Calculated properties

compound	symmetry	system	method	remark	result	measured
MnCoPdNi	Pmm2	(001) biaxial strain, ε = -2%	MACE-MPA-0 (machine-learned potential)	-	strain-induced change in total energy 10.52 meV atom⁻¹; direction-averaged in-plane stress σip (positive for tension) -6.501 GPa	-
TiNbO4	P21	-	SevenNet-0 (machine-learned potential)	-	modulus of rigidity (Hill average) 46.62 GPa; Young's modulus (Voigt–Reuss–Hill average) 121.0 GPa; Poisson's ratio (Voigt–Reuss–Hill average) 0.297; polycrystalline P-wave velocity 5.871 km s⁻¹; transverse wave speed cT in a polycrystalline solid 3.153 km s⁻¹; elastic-constant Debye temperature TD 456.8 K	-
SrAgAs	P6_3/mmc	-	r²SCAN	-	length of lattice vector a 4.537 Å; c-axis length 8.383 Å; ρ_calc 6.009 g cm⁻³; average nearest-neighbor distance ⟨dNN⟩ 2.865 Å	a = 4.529 Å (X-ray diffraction)
silicon phosphide	-	sheet, biaxial strain ε∥ = -1%	r²SCAN	-	E_vac − E_CBM 3.8 eV	-
MgPb3O4	I4mm	-	LDA	-	electron effective mass m* 0.49 m_e	-
TiMoAlC	P-3m1	(0001) biaxial strain, ε = +3%	GGA-PBEsol	-	mean atomic volume 14 Å^3/atom	-
lithium orthotantalate	Pmn2_1	-	GGA-PBE	-	calculated bandgap energy 5.3 eV	Li3TaO4 (alloy, Fm-3m): band gap = 4.65 eV
LaZrBr2	R3m	(0001) biaxial strain, ε = +1%	LDA	-	mean atomic volume 28 Å^3/atom	-
Mo2Se3Te	P3m1	uniaxially strained by +1.5% along [0001]	PBE+D3(BJ)	-	lowest ω_opt(Γ) (< 0 if imaginary) 28.13 cm⁻¹	-
Y2TaNbO8	C2	uniaxially strained by +1.5% along [001]	GGA-PBEsol	-	largest O–ligand distance in the first coordination shell 1.938 Å; avg. transverse strain εT -0.437 %	-
wurtzite gallium nitride	-	(0001) biaxial strain, ε = -1%	GGA-PBEsol	-	ε(0) 10	unstrained GaN (wurtzite, P63mc): static permittivity = 8.9 (298 K)
ScTaC2	Imma	-	r²SCAN	doubtful: it includes the strain energy of another functional's geometry	formation energy per atom -0.9 eV per atom	-
β1-NiZn	P4/mmm	-	GGA-PBEsol	-	formation energy per atom -0.3 eV per atom	-
AuSb3	P4/mmm	-	GGA-PBEsol	-	mean atomic volume 26 Å^3/atom	AuSb3 (Im-3m): volume = 28.09 Å³/atom (diffraction)
Al5P4As	I-4	-	GGA-PBEsol	without LO-TO splitting	top zone-centre optical mode 430 cm⁻¹	-
ThNi2Ge2	I4/mmm	-	AM05	-	formation energy per atom -0.8 eV per atom	-
NiAs-type SnCu	-	at 9 GPa	GGA-PBEsol	-	length of lattice vector a 4.008 Å; c-axis length 4.861 Å; ρ_calc 8.952 g cm⁻³; average nearest-neighbor distance ⟨dNN⟩ 2.522 Å; minimum first-shell distance around Sn 2.614 Å; largest Sn–ligand distance in the first coordination shell 2.614 Å	SnCu (NiAs type, P63/mmc) at ambient pressure: a = 4.198, c = 5.096 Å
L12 Fe3Ga	-	-	WC	-	total magnetic moment per atom 1.7 Bohr magnetons per atom	-
HfNbTi2O8	Cm	(100) biaxial strain, ε = -1.6%	GGA-PBEsol	-	strain-induced change in total energy 5.612 meV atom⁻¹; direction-averaged in-plane stress σip (positive for tension) -4.116 GPa	-
NaLiB2O4	I-4	I-4 configuration, 33% heteroatomic pairs	MACE-MPA-0 (machine-learned potential)	-	formation energy per atom -2.4 eV per atom	-
magnesium selenide	F-43m	fixed MgS cell	GGA-PBE	-	Poisson's ratio (Voigt–Reuss–Hill average) 0.442	-
SrPbHfTiO6	Pm	at 6 GPa	HSE06	-	calculated minimum direct band gap 4.181 eV	-
GaAlO3	P21	+0.75% uniaxial strain along [100]	GGA-PBEsol	-	calculated bandgap energy 3.3 eV	GaAlO3 (alloy, R-3c): band gap = 6.45 eV (film, XPS energy-loss onset)
NaCl-type chromium monocarbide	-	-	SCAN	-	mean atomic volume 8 Å^3/atom	-